Task: estimate the PET-OMAD-S (machine-learned potential) result for ZnAg2GeS2Se2 (Fmm2).
Answer: formation energy -0.31 eV per atom

Task: estimate the HSE06 hybrid DFT result for AlCd2AgO4 (I-42m).
Answer: calculated energy band gap 1.37 eV

Task: estimate the HSE06 hybrid DFT result for RuLiP2O6 (R3) (remark: doubtful: it relaxed to a cell whose proportions differ from the given one's by over 8%).
Answer: V/N 20.2 Å^3/atom

Task: estimate the HSE06 hybrid DFT result for Na2GeCl4 (Cmmm).
Answer: formation energy -1.44 eV per atom

Task: estimate the Stillinger-Weber (force field) result for Cd4Zn2SeTe5 (P3m1) (+1.5% (0001) biaxial strain).
Answer: V/N 31.5 Å^3/atom

Task: estimate the HSE06 hybrid DFT result for SnSrBa2Se3S (Pm) (remark: doubtful).
Answer: effective mass of electrons 0.44 m_0

Q: What does r²SCAN+D3(BJ)-ATM give for RuPdGaAl (F-43m)?
A: The V/N is 13.6 Å^3/atom.

When Li (Im-3m) is measured, the volume is 21.63 Å³/atom (293 K, diffraction).
Q: What does rev-vdW-DF2 give for Li (Im-3m)?
A: The V/N is 20.1 Å^3/atom.